Computed values

LaCuSb (P63/mmc) was studied in AM05, where its average volume per atom equals 24.0 Å^3/atom.
AgInGeTe3S (P1) was studied in PET-OMat-S (machine-learned potential), where its average volume per atom equals 33.0 Å^3/atom.
Within MACE-MPA-0 (machine-learned potential), Cs2SrMnI2Br4 (I4/mmm) is found to have an average volume per atom of 40.7 Å^3/atom.
thortveitite-type Sc2Ge2O7 (C2/m) (biaxial ε∥ = -1.5%, (100) plane) was studied in optB88-vdW, where its average volume per atom equals 12.5 Å^3/atom.
CaMg2Ag2 (I4/mmm) (biaxial ε∥ = +1%, (100) plane) was studied in GGA-PBEsol, where its average volume per atom equals 22.9 Å^3/atom.
Hf2TiTe6 (P-3m1) (-2% biaxial strain in the (0001) plane) was studied in HSE06+D3(BJ), where its average volume per atom equals 25.9 Å^3/atom.
MgSnSe2 (R-3m) was studied in r²SCAN, where its average volume per atom equals 24.2 Å^3/atom.
ordered BeCdZn0.5Hg0.5S3 (Cm) was studied in GGA-PBEsol, where its average volume per atom equals 20.1 Å^3/atom.
Eu2O2Se (P-3m1) was studied in GGA-PBEsol, where its average volume per atom equals 18.0 Å^3/atom.
Within PET-OMat-S (machine-learned potential), MnGa4 (Im-3m) is found to have an average volume per atom of 17.7 Å^3/atom.
NbIrSi2 (Pmc21) was studied in GGA-PBEsol, where its average volume per atom equals 14.3 Å^3/atom.
When unstrained BaSiF6 (R-3m) is measured, the volume is 13.08 Å³/atom (diffraction). BaSiF6 (R-3m) (+3% uniaxial strain along [0001]) was studied in PET-MAD-S 1.6 (machine-learned potential), where its average volume per atom equals 13.3 Å^3/atom.
Within HSE06, ordered Cd0.75Zn0.25Se0.25Te0.75 (R3m) (biaxial ε∥ = -2.25%, (10-10) plane) is found to have an average volume per atom of 31.3 Å^3/atom.
Within MS-B86bl, ordered Ga0.5Al0.5N (I-42d) is found to have an average volume per atom of 11.0 Å^3/atom.
Zr2AlN (R-3m) was studied in SevenNet-0 (machine-learned potential), where its average volume per atom equals 16.7 Å^3/atom.
Experimentally, unstrained PtGe (Pnma) has a volume of 16.14 Å³/atom (diffraction). Within r2SCAN+SOC, MnP-type PtGe (Pnma) (biaxial ε∥ = -0.75%, (100) plane) is found to have an average volume per atom of 16.3 Å^3/atom.
Within GGA-PBEsol, NbZr2Zn3 (P4/mmm) is found to have an average volume per atom of 17.1 Å^3/atom.
LaInSiGe (P3m1) was studied in GGA-PBEsol, where its average volume per atom equals 23.6 Å^3/atom.
ZnInAsSe (R3m) (biaxial ε∥ = +1%, (0001) plane) was studied in GGA-PBEsol, where its average volume per atom equals 25.8 Å^3/atom.
Ag2Au2SnPbO4 (C2) was studied in r²SCAN, where its average volume per atom equals 17.4 Å^3/atom.
Within LDA, Bi3AsSe6 (R3m) (biaxial ε∥ = +1%, (0001) plane) is found to have an average volume per atom of 26.0 Å^3/atom.
Within GGA-PBEsol, CsSiO6I (P312) is found to have an average volume per atom of 15.8 Å^3/atom.
Within SevenNet-0 (machine-learned potential), Zr2ZnAl (Pmmm) is found to have an average volume per atom of 19.1 Å^3/atom.
Within SevenNet-l3i5 (machine-learned potential), KTaF6 (R-3m) is found to have an average volume per atom of 17.1 Å^3/atom.